Simulation summary

rhombohedral BiInTe<sub>2</sub> (R-3m)
functional: r2SCAN+rVV10
volume: 32.8 Å³ per atom

monoclinic AsGaO<sub>6</sub>Ti (P2<sub>1</sub>/c)
functional: r2SCAN+rVV10
volume: 9.7 Å³ per atom

monoclinic Cu<sub>3</sub>NiO<sub>5</sub> (C2/c)
functional: r2SCAN+U
volume: 10.2 Å³ per atom

cubic GaMnMo<sub>2</sub> (Fm-3m)
functional: GGA-PBEsol
volume: 13.9 Å³ per atom

triclinic O<sub>6</sub>S<sub>2</sub>Sr<sub>4</sub> (P1)
functional: r2SCAN meta-GGA
volume: 17.6 Å³ per atom

V2NiCu (P21/m)
functional: r2SCAN meta-GGA
volume: 12.1 Å³ per atom

FeCrV2O8 (P1)
functional: r2SCAN+U
volume: 10.3 Å³ per atom

hexagonal C<sub>2</sub>Ca<sub>2</sub>HfMnN<sub>2</sub> (P6<sub>3</sub>/mmc)
functional: r2SCAN meta-GGA
volume: 12.7 Å³ per atom

hexagonal As<sub>2</sub>CoPd<sub>3</sub> (P-62m)
functional: r2SCAN meta-GGA
volume: 14.5 Å³ per atom

ScN (Immm), no spin
functional: r2SCAN meta-GGA
volume: 12.2 Å³ per atom
measured: ScN (Fm-3m): volume = 10.94 Å³/atom (diffraction)

rhombohedral Ag<sub>5</sub>In<sub>2</sub>La (R-3m)
functional: r2SCAN meta-GGA
volume: 21.4 Å³ per atom

RbLiGe2Te3 (P63/m), no spin
functional: r2SCAN+rVV10
volume: 34.0 Å³ per atom

orthorhombic AuF (Cmcm)
functional: r2SCAN meta-GGA
volume: 15.2 Å³ per atom

La2Fe3Ga9 (Cmcm)
functional: r2SCAN meta-GGA
volume: 17.5 Å³ per atom

InAl2TiO6 (P-31m)
functional: r2SCAN+U
volume: 12.3 Å³ per atom

triclinic Ni<sub>2</sub>O<sub>5</sub>Rh<sub>2</sub> (P1)
functional: r2SCAN+U
volume: 10.0 Å³ per atom